First-principles data

Formula & Symmetry & System & Method & Remark & Result & measured \\
\hline
GeSiCSn & R3m, No. 160 & (11-20) face, 7.5 Å thin film & PBE & - & surface energy 1.08 J/m² & - \\
beta-GaSe & - & two-dimensional crystal, 1-layer-thick film & GLLB-SC & - & theoretical band gap 3.32 eV & GaSe (P63/mmc): band gap = 2.3 eV (film, 3 layers, 77 K, scanning tunnelling spectroscopy) \\
NbNiAl2 & I-4m2, No. 119 & - & PET-OMat-S (machine-learned potential) & - & shear modulus (Hill average) 46.22 GPa; Young's modulus (Hill average) 124.4 GPa; elastic constant C11 186.6 GPa; elastic constant C12 135.5 GPa; elastic constant C13 99.75 GPa; elastic constant C33 177.2 GPa & - \\
Fe & Fm-3m, No. 225 & - & PBEsol & doubtful & bulk modulus 320 GPa & Fe (bcc, Im-3m): bulk modulus = 173 GPa \\
Na3PN2O6 & Imm2, No. 44 & (010) face, 5.2 Å thin film & HSE06@PBE & - & ionization potential 6.38 eV & - \\
InGa4Sb5 & Cm, No. 8 & - & PBEsol & - & lattice constant a 7.552 Å; lattice constant b 4.411 Å; lattice constant c 18.07 Å; density 5.583 g/cm³; mean distance to the nearest neighbour 2.659 Å; mean distance from In to its 4 nearest neighbours 2.773 Å & - \\
MoW2O9 & Cmmm, No. 65 & - & r²SCAN & - & formation energy -2.16 eV per atom & - \\
CoCu3 & Fm-3m, No. 225 & (110) face, 8.1 Å thin film & EAM (force field) & - & surface energy 1.56 J/m² & - \\
Mn3Sn & P6_3/mmc, No. 194 & (0001) face, 4.3 Å thin film & PBE & - & work function 4.25 eV & - \\
K2Ge2CS & P3m1, No. 156 & - & PBE & - & density of states within about 0.2 eV of the Fermi level 0.704 states/eV per atom & - \\
CsAlBr4 & Pnma & (001) surface, 15.4 Å film & PBE & - & electron affinity 2.87 eV & - \\
Mo & Im-3m, No. 229 & (111) face, 5.5 Å thin film & revPBE & - & theoretical band gap 0.00 eV & bulk Mo (Im-3m): band gap = 0 eV (a metal, no gap) \\
CaMgS2 & R-3m, No. 166 & - & PBEsol & - & volume 19.8 Å³ per atom & - \\
Zn2STe & P3m1, No. 156 & - & r²SCAN+SOC & - & volume 24.0 Å³ per atom & - \\
InGaSb2 & Pmn2_1, No. 31 & (100) face, 8.9 Å thin film & PBE & - & theoretical smallest direct gap 1.197 eV & bulk Ga0.5In0.5Sb (alloy, F-43m): band gap = 0.43 eV \\
β-tridymite SiO2 & P63/mmc & - & rigid-ion Morse (force field) & - & volume 17.0 Å³ per atom & volume = 15.23 Å³/atom (diffraction) \\